We ran PBEsol on Ba2LaTaO6 [No. 12] and found that its static dielectric constant is 40.1. Experiment gives Ba(La0.5Ta0.5)O3 (alloy) a static permittivity of 37 (ceramic, microwave).

We ran r²SCAN on Ba2SrPbTe4 [P2/m] and found that its static dielectric constant is 21.4.

We ran r²SCAN on LaYTa2O8 [P2] and found that its static dielectric constant is 17.2.

We ran r²SCAN on LiNaGeF6 [P312] and found that its static dielectric constant is 4.7.

We ran PBEsol on Cu3VS3Se [No. 160] and found that its static dielectric constant is 8.3.

When AcCuOTe [No. 129] is calculated with r²SCAN, the static dielectric constant is 17.1.

We ran PBEsol on GeHfO3 [No. 160] and found that its static dielectric constant is 15.2.

When CdMg3Te4 [No. 160] is calculated with r²SCAN, the static dielectric constant is 8.0.

When K2GaF5 [P4/mmm] is calculated with SG4, the static dielectric constant is 7.8.

We ran PBEsol on Li2V2SeS5 [P1] (remark: doubtful: it relaxed to a cell whose proportions differ from the given one's by over 8%) and found that its static dielectric constant is 10.8.

When beta-NaFeO2-type MgSiN2 ((100) plane strained biaxially by +2.25%) is calculated with r2SCAN+D4, the static dielectric constant is 8.7. In experiments on unstrained MgSiN2 (Pna21), the static permittivity is 10 (powder).

We ran PBEsol on Sr2AlO3H [No. 107] ((110) plane strained biaxially by -3%) and found that its static dielectric constant is 11.3.

We ran PBEsol on Al2AsP [No. 21] and found that its static dielectric constant is 11.0.

When MgHgSi2As3P [No. 1] is calculated with PBEsol (remark: doubtful), the static dielectric constant is 16.1.

When Be2Mg2Se3S [Cm] is calculated with PBEsol, the static dielectric constant is 8.1.

We ran PBEsol on LuAlTa2O8 [Imm2] and found that its static dielectric constant is 67.5.

When MgAg2SiS4 [No. 121] (at 2 gigapascals) is calculated with LDA, the static dielectric constant is 8.4.

We ran r²SCAN on BeCd3S4 [No. 215] ((001) plane strained biaxially by +0.5%) and found that its static dielectric constant is 9.0.

We ran r²SCAN on CsMgZnBO3Br2 [No. 146] and found that its static dielectric constant is 4.5.

When BaO [No. 216] is calculated with PBEsol, the static dielectric constant is 9.5. As measured, BaO (rocksalt, Fm-3m) has a static permittivity of 34.

When KNa2P [Fm-3m] is calculated with PBEsol (remark: doubtful), the static dielectric constant is 18.0.

When rhombohedral perovskite LaGaO3 is calculated with r²SCAN, the static dielectric constant is 30.7. Experiment gives LaGaO3 (distorted perovskite, Pnma) a static permittivity of 25.

We ran r2SCAN+D4 on Sr2Zn2OSe2F2 [I4/mmm] and found that its static dielectric constant is 22.0.

We ran r²SCAN on Rb2AuAgTe2 [C2/m] and found that its static dielectric constant is 7.4.